FeTiSb4 (I422, no. 97) by GGA-PBE -> electronic density of states near the Fermi level (within about 0.2 eV) 0.691 states/eV per atom, spin polarisation in the vicinity of the Fermi level -27.28 %, highest spin moment of any atom 2.413 μB
YSc2InN4 (I-4m2) by GGA-PBEsol -> softest optical mode frequency at q = 0 (negative if unstable) 140.4 1/cm
SnGaAlCd3O8 (Cm, no. 8) by MACE-MPA-0 (machine-learned potential) -> GH 37.85 GPa, Young's modulus (Voigt–Reuss–Hill average) 103.9 GPa, highest Gamma-point phonon wavenumber of the calculated cell 616.3 1/cm, E_mix (ref. Cd3Ga2SnO8 and Cd3Al2SnO8, both Cm) 2.759 meV per atom, νH 0.372, vL (polycrystal) 5.477 km s⁻¹
Mg2CaSb2 (P-3m1, no. 164), (0001) face, 7.5-Å-thick slab by PET-OMAD-S (machine-learned potential) -> E_surf 0.56 J/m2
ordered Zr0.5Hf0.5O2 (P-4m2, no. 115), neutral vacant Hf site (Va_Hf), 24-atom supercell, referenced to the pure elements by SevenNet-0+D3(BJ) (machine-learned potential) -> energy of formation 16.32 eV
CV2 (P-3m1, no. 164) by GGA-PBEsol -> unit-cell edge length a 2.859 angstrom, c lattice constant 4.478 angstrom [observed: a = 2.9, c = 4.587 Å (Mo2C type)]
NiIrPd2Si8 (P2/m, no. 10) by LAK (remark: doubtful: it includes the strain energy of another functional's geometry) -> E_form -0.14 eV/atom
ordered MoSe1.5Te0.5 (P3m1, no. 156), Sb atom occupying a Se lattice site (Sb_Se) (site 2 of 3), -1.5% biaxial strain in the (0001) plane, 1/27 doping by r²SCAN (remark: doubtful: it includes the strain energy of another functional's geometry) -> ΔE_sub 2.21 eV
dhcp Al, (0001) face, 11.7-Å-thick slab by PW91 (remark: doubtful) -> electronic density of states near the Fermi level (within about 0.2 eV) 0.460 states/eV per atom
ordered Mg0.2Zn0.8O (Imm2, no. 44) by GGA-PBEsol (remark: doubtful) -> total (electronic + ionic) dielectric constant 8.9
Al2NiCo (C2/m, no. 12), Ga atom occupying a Ni lattice site (Ga_Ni), +0.5% biaxial strain in the (001) plane, 1/8 doping by GGA-PBEsol -> electronic density of states near the Fermi level (within about 0.4 eV) 0.539 states/eV per atom, spin polarisation in the vicinity of the Fermi level -1.26 %, highest spin moment of any atom 0.260 μB
GaAs (P3m1, no. 156) by HSE -> calculated largest eigenvalue gap in the neighborhood of the Fermi level 1.091 eV, calculated E_LUMO − E_HOMO 1.091 eV [observed: GaAs (zincblende, F-43m): band gap = 1.43 eV]
Cu2Sc2Sr3O5S2 (I4/mmm, no. 139) by TPSS -> calculated largest eigenvalue gap in the neighborhood of the Fermi level 2.020 eV, calculated E_LUMO − E_HOMO 2.020 eV [observed: optical gap = 3.1 eV (at an unstated temperature)]
ordered BaI0.25Cl1.75 (Pm, no. 6) by LDA -> bulk modulus 41 GPa
MgZn4S3O2 (Imm2) by LDA (remark: doubtful: it includes the strain energy of another functional's geometry) -> E_form -1.30 eV/atom
α-ZrSi, (010) face, 9.5-Å-thick slab by GGA-PBEsol -> calculated band-gap energy 0.00 eV [observed: bulk ZrSi (B27, Pnma): band gap = 0 eV (metallic, no gap)]
ZrTi3VN5 (I4mm), (110) surface, 4.3 Å film by r²SCAN (remark: doubtful) -> vacuum work function 2.60 eV
Hf2S (P63/mmc, no. 194), O atom occupying a S lattice site (O_S), site fraction 1/8 by GGA-PBE -> unit-cell edge length a 3.363 angstrom, c lattice constant 11.66 angstrom, mean dopant-site bond length (CN = 6) 2.494 angstrom, volume change per atom -2.240 %
stishovite (SiO2) (P42/mnm, no. 136), N atom occupying an O lattice site (N_O), 12.5% N substitution by LDA -> unit-cell edge length a 4.182 angstrom, c lattice constant 2.692 angstrom, mean dopant-site bond length (CN = 3) 1.793 angstrom, volume change per atom 1.653 %
SnMg2SiN4 (I-4, no. 82), neutral interstitial Mg (Mg_i), calculated in a cell of 32 atoms by GGA-PBEsol -> calculated largest eigenvalue gap in the neighborhood of the Fermi level 1.451 eV, calculated E_LUMO − E_HOMO 0.000 eV
Cu4ZnCaO6 (Pmm2, no. 25) by GGA-PBE -> mean atomic volume 11.6 Å3/atom
SnZrS2Se2 (P3m1, no. 156), neutral Zr-on-Sn antisite (Zr_Sn), calculated in a cell of 24 atoms by HSE06@PBE -> calculated largest eigenvalue gap in the neighborhood of the Fermi level 0.788 eV, calculated E_LUMO − E_HOMO 0.788 eV
rock-salt ZnO, (110) face, 9.2-Å-thick slab by MACE-MPA-0+D3(BJ) (machine-learned potential) -> E_surf 1.82 J/m2
FeB-type TiSi, (100) face, 13.1-Å-thick slab by GGA-PBE -> nearest-neighbor distance averaged over all atoms 2.469 angstrom, film thickness (nucleus to nucleus) 11.41 angstrom, minimum atomic pair distance r_min 2.382 angstrom